r2SCAN+D3(BJ)-ATM run on Zr3Mo3C2N4 (P-3m1) finished: DOS within ~0.4 eV of E_F = 0.448 states/eV per atom
PBEsol run on barium sulfide (P6₃/mmc), under uniaxial strain of +1.6% in the [11̄00] direction finished: unit-cell parameter a = 4.421 Å, c-axis length = 7.664 Å, crystallographic density D_x = 4.387 g/cm³, avg. NN distance r_NN = 3.177 Å, minimum first-shell coordination distance d_min of S = 3.177 Å, longest S bond length in the first coordination shell = 3.186 Å [experimental value: unstrained BaS (cubic, Fm-3m): density = 4.3 g/cm³ (293 K)]
BLYP+D3 run on rock-salt magnesium sulfide, ε_biax = +3% in the (001) plane finished: strain energy per atom = 14.58 meV per atom, ⟨σ_∥⟩ (tension positive) = 3.970 GPa
LDA run on Ge₄Se₃S (Pc) finished: calculated energy band gap = 0.4 eV [experimental value: GeS0.25Se0.75 (alloy, Pnma): band gap = 1.27 eV (nanostructure, diffuse reflectance)]
PBE run on TaSc₃O₇ (C222₁), ε_biax = +2% in the (001) plane finished: strain energy per atom = 7.014 meV per atom, ⟨σ_∥⟩ (tension positive) = 4.878 GPa
HSE06 run on BiPb₂ScO₆ (Amm2), constrained to the ScPb₂NbO₆ lattice finished: calculated energy band gap = 0.9 eV
r²SCAN run on Pb₂SSe (P4/mmm) finished: crystallographic density D_x = 7.754 g/cm³, avg. NN distance r_NN = 3.038 Å, unit-cell parameter a = 4.296 Å, c-axis length = 6.096 Å, min. NN distance for Pb = 3.038 Å
PBEsol run on Ag₄Co (P1̄) finished: magnetic moment per atom = 0.0 μB/atom
LDA run on ZrAs (Fm-3m) finished: formation enthalpy = -1.2 eV atom⁻¹
PBE run on W₂V₂SSe₇ (P3m1) finished: magnetic moment per atom = 0.1 μB/atom
PBE run on HgCd₃Se₂Te₂ (Pmm2), ε_biax = -1% in the (001) plane finished: strain energy per atom = 0.810 meV per atom, ⟨σ_∥⟩ (tension positive) = -0.395 GPa
PBE+U run on MnNa₄K₂O₅ (Cmcm) finished: atomic volume = 15 Å³/atom
r²SCAN run on Zr₄HfN₅ (I4/m) finished: DOS within ~0.2 eV of E_F = 0.336 states/eV per atom
SevenNet-l3i5 (machine-learned potential) run on CuIrV₂Sc₂ (P4/mmm) (remark: without LO-TO splitting) finished: highest phonon wavenumber at q = 0 (without LO–TO splitting) = 271 cm-1
EAM (force field) run on Mo₄TaTi (P2/m), ε_biax = -1.5% in the (001) plane finished: strain energy per atom = 8.807 meV per atom, ⟨σ_∥⟩ (tension positive) = -5.840 GPa
WC run on MoHfCN (P3m1) finished: atomic volume = 11 Å³/atom